At the PBE+D3(BJ) level, TaWS<sub>2</sub>Se<sub>2</sub> [P3m1] ((0001)-plane biaxial strain: +3%) shows a volume per atom of 20.3 Å^3/atom.

At the MACE-MPA-0 (machine-learned potential) level, CaSrSn2O6 [P4/mmm] shows a volume per atom of 13.7 Å^3/atom.

According to PET-OMAD-S (machine-learned potential), PdNiSi<sub>2</sub> [P2<sub>1</sub>/m] ((001)-plane biaxial strain: -0.5%) has an elastic strain energy of 0.473 meV/atom and a direction-averaged in-plane stress σ<sub>ip</sub> (positive for tension) of -1.138 GPa.

According to PBE+U, Eu2Ir3Zn10 [P4/mbm] has a largest atomic spin magnetic moment of 6.710 μB.

At the rSCAN level, CSi<sub>3</sub> [P3m1] (+2.4% uniaxial strain parallel to [0001]) shows a density of states within about 0.2 eV of the Fermi energy of 0.243 states/eV per atom and an average v<sub>F</sub> of 6.411 10⁵ m/s.

According to PBE, Cs2HfCl6 [Fm-3m] has a bulk modulus B<sub>0</sub> of 8 GPa.

At the PBEsol level, Ti<sub>3</sub>NbCo<sub>12</sub> [Cmmm] (under an applied pressure of 10 GPa) shows a density of states within about 0.4 eV of the Fermi energy of 1.191 states/eV per atom.

According to PBE, body-centered cubic tantalum has a density of states within about 0.2 eV of the Fermi energy of 1.349 states/eV per atom and an average v<sub>F</sub> of 5.872 10⁵ m/s.

At the LDA level, 1T-SnSSe shows a volume per atom of 23.1 Å^3/atom.

At the LAK level, SrAl<sub>2</sub>PbO<sub>6</sub> [P4/mmm] (under an applied pressure of 6 GPa) shows a density of states within about 0.2 eV of the Fermi energy of 0.429 states/eV per atom.

According to SevenNet-l3i5 (machine-learned potential), Pb<sub>2</sub>BiNbO<sub>6</sub> [P4/mmm] has a lowest Γ-point phonon frequency excluding acoustic modes (imaginary reported as negative) of -256.9 cm^-1.

According to MACE-MPA-0 (machine-learned potential), YScGaN3 [P3m1] has a volume per atom of 11.9 Å^3/atom.

According to PET-MAD-S 1.6+D3(BJ) (machine-learned potential), BiAsSe<sub>2</sub>Te [R3m] has a volume per atom of 27.5 Å^3/atom.

At the PET-MAD-S 1.6+D3(BJ) (machine-learned potential) level, NaLiTaNbO<sub>6</sub> [R3] ((0001)-plane biaxial strain: +3.6%) shows a volume per atom of 11.8 Å^3/atom.

According to PBEsol, In6PAs5 [P3m1] has a volume per atom of 27.7 Å^3/atom.

At the PBEsol level, TiZr<sub>2</sub>Ta<sub>5</sub>Si<sub>4</sub> [Cmm2] (-3% uniaxial strain parallel to [010]) (remark: doubtful) shows an elastic strain energy of 14.51 meV/atom.

At the r²SCAN level, AlGa<sub>2</sub>As<sub>3</sub> [I-4m2] shows a direction-averaged hole mass m<sub>h</sub> (harmonic mean) of 0.173 mₑ.

According to PBE0@PBE, CsTlCl3 [Fm-3m] has a theoretical E<sub>g</sub> of 2.32 eV. As measured, CsTlCl3 (perovskite) has an optical gap of 2.5 eV (approximate).

At the PBE+D3(BJ) level, Al4B4N4As3P [P-6m2] (+4.5% biaxial strain in the (0001) plane, other dimensions held) shows a lowest Γ-point phonon frequency excluding acoustic modes (imaginary reported as negative) of 43.43 cm^-1.

According to revPBE, InNaO [P4/mmm] has a theoretical E<sub>g</sub> of 0.00 eV.

According to PBE, Ga2S2Se [Imm2] (+1.2% biaxial strain in the (100) plane) has a longest Ga–neighbour distance in the first coordination sphere of 2.376 Å and an out-of-plane strain normal to (100) of -0.206 %.

At the r²SCAN level, cobalt(II) selenide (CoSe) [Fm-3m] (under an applied pressure of 3 GPa) shows a volume per atom of 14.5 Å^3/atom. As measured, CoSe (P63/mmc) at ambient pressure has a volume of 15.12 Å³/atom (diffraction).

According to PBE+D3(BJ), TiPtS<sub>2</sub>Se<sub>2</sub> [P2/m] has a lowest Γ-point phonon frequency excluding acoustic modes (imaginary reported as negative) of -205.3 cm^-1.

At the PBE level, AgIn [P4/mmm] (+0.5% biaxial strain in the (100) plane) shows a volume per atom of 21.3 Å^3/atom.

At the PBEsol level, Sc<sub>2</sub>PBr [P4/mmm] shows a formation energy per atom of -1.01 eV/atom.

According to PBEsol, SnZnTe<sub>2</sub> [R-3m] has a density of states within about 0.2 eV of the Fermi energy of 0.324 states/eV per atom and an average v<sub>F</sub> of 7.821 10⁵ m/s.

At the LDA level, Cs2MoCl6 [Fm-3m] shows a total magnetic moment per atom of 0.22 μ_B/atom.

According to PBEsol, In<sub>3</sub>P<sub>2</sub>As [Cm] (Cm-ordered, unlike-pair fraction 39%) has a volume per atom of 26.2 Å^3/atom.

At the PBE level, ScGeSbTe4 [Cmme] shows a volume per atom of 30.9 Å^3/atom.

At the r2SCAN+rVV10 level, AgGaS2 [P-6m2] (remark: doubtful: it includes the strain energy of another functional's geometry) shows a formation energy per atom of -0.20 eV/atom. In the lab, AgGaS2 (I-42d) shows a formation enthalpy of -302.8 kJ/mol (298 K, EMF).

At the PBEsol level, WMo<sub>3</sub>S<sub>7</sub>Se [P3m1] ((0001)-plane biaxial strain: -1%) shows a theoretical minimum vertical band gap of 1.308 eV.

According to LDA, InAl2GaS6 [R3] (+2.4% biaxial strain in the (11-20) plane) (remark: doubtful) has a direction-averaged hole mass m<sub>h</sub> (harmonic mean) of 0.600 mₑ.